Simulation summary

Formula & Symmetry & System & expt. & Theory & Result \\
\hline
AgBiS2 & Fd-3m & - & AgBiS2 (matildite, P-3m1): density 6.9 g/cm³ (measured density) & r2SCAN & volumetric mass density 7.07 g cm⁻³; decomposition energy ΔEd (compound minus competing phases) 10 meV/atom; cohesive energy of the solid 3.07 eV per atom \\
Rb₃GdI₆ & R3 & - & - & PBE & enthalpy of formation -1.50 eV per atom \\
VOCl₂ & Imm2 & - & - & r2SCAN+U+rVV10 & maximum local magnetic moment 0.72 Bohr magnetons; saturation magnetisation μ_0M_s 0.00 T; FM stabilisation energy against the most favourable competing order -2 meV per magnetic atom \\
LiMnFeO3 & Cc & - & - & r2SCAN+U & enthalpy of formation -1.93 eV per atom \\
KC₂N₃ & R3 & - & - & r2SCAN & modulus of elasticity in shear 33 GPa; Young's modulus (Y) 83 GPa \\
U₂Ir₂SnGe₃ & Immm & - & - & PBE & enthalpy of formation -0.40 eV per atom \\
BiTeI & Pnma & - & BiTeI (P3m1): formation enthalpy -82.58 kJ/mol (298 K, EMF data of Aliev and Babanly 2008) & r2SCAN+D3 & enthalpy of formation -0.38 eV per atom \\
U₂PtC₂ & I4/mmm & - & - & r2SCAN & energy released on reaction with ice 3.05 eV per molecule \\
FeRuO₃F₂ & C2 & - & - & r2SCAN & enthalpy of formation -1.64 eV per atom \\
SbAsO₃ & P2₁/c & orbitals: As O Sb & - & r2SCAN+D4 & Sb p-orbital character of the CBM in the freestanding monolayer 48 % \\
TlHgSbTe₃ & Cmc2₁ & - & - & r2SCAN+rVV10 & net magnetic moment μ 0.00 μB per atom \\
NiI & P3̄m1 & - & - & r2SCAN & enthalpy of formation 0.02 eV per atom \\
NaMgFeF₆ & P3̄1c & - & - & r2SCAN+U & net magnetic moment μ 0.00 μB per atom \\
Sc₂InC MAX phase & - & - & - & r2SCAN & enthalpy of formation -0.68 eV per atom \\
Be3BN3 & P63/m & - & - & r2SCAN & enthalpy of formation -1.15 eV per atom \\
GeTe & Cmc2₁ & - & GeTe (Fm-3m): volume 26.81 Å³/atom (diffraction) & r2SCAN+rVV10 & V/N 28.4 Å³/atom \\
CuGaTe2 & Pna21 & - & CuGaTe2 (chalcopyrite, I-42d): band gap 1.24 eV & HSE06 & calculated band-gap energy 1.46 eV \\
Tl₂Hg₃S₄ & C2 & - & - & r2SCAN+rVV10 & modulus of elasticity in shear 5 GPa; Young's modulus (Y) 14 GPa \\
NaBC₃ & Cmmm & - & - & r2SCAN & net magnetic moment μ 0.00 μB per atom \\
CaNiV2O5 & C2221 & double counting: following, kelvin: 600 & - & PBEsol+DMFT at 600 K & share of the density of states projected onto magnetic ions at the poorer edge of that gap 85 % \\
BaSrHf₂O₆ & Cmcm & - & - & r2SCAN & volumetric mass density 7.95 g cm⁻³; decomposition energy ΔEd (compound minus competing phases) 14 meV/atom; cohesive energy of the solid 7.00 eV per atom \\
MgPtSn & F4̄3m & - & - & PBE & calculated band-gap energy 0.00 eV \\
NbRuIrSi & Cmc2₁ & - & - & r2SCAN & V/N 14.6 Å³/atom \\
Li₅ON & P6₃/mmc & - & - & PBE & net magnetic moment μ 0.00 μB per atom \\
CsBeVO₄ & P3̄m1 & - & - & r2SCAN+rVV10 & bulk elastic modulus 50 GPa \\
Li2PtAl & F-43m & - & - & r2SCAN+rVV10 & calculated band-gap energy 0.00 eV \\
CaLa₃V₄O₁₂ & Pm & - & - & r2SCAN & V/N 11.7 Å³/atom \\
CeSeSI₂ & C2/m & - & - & HSE06 & calculated Eg^dir 1.62 eV \\
CsTlCl₃ & Fm3̄m & - & - & r2SCAN & r2SCAN high-frequency relative permittivity 4.42 \\
LiMoP₂O₇ & C2 & - & - & r2SCAN & net magnetic moment μ 0.00 μB per atom \\
TlNi₂Se₂ & I4/mmm & - & - & PBE & net magnetic moment μ 0.00 μB per atom \\
NaCl-type ZrSe & - & - & - & r2SCAN & V/N 20.5 Å³/atom \\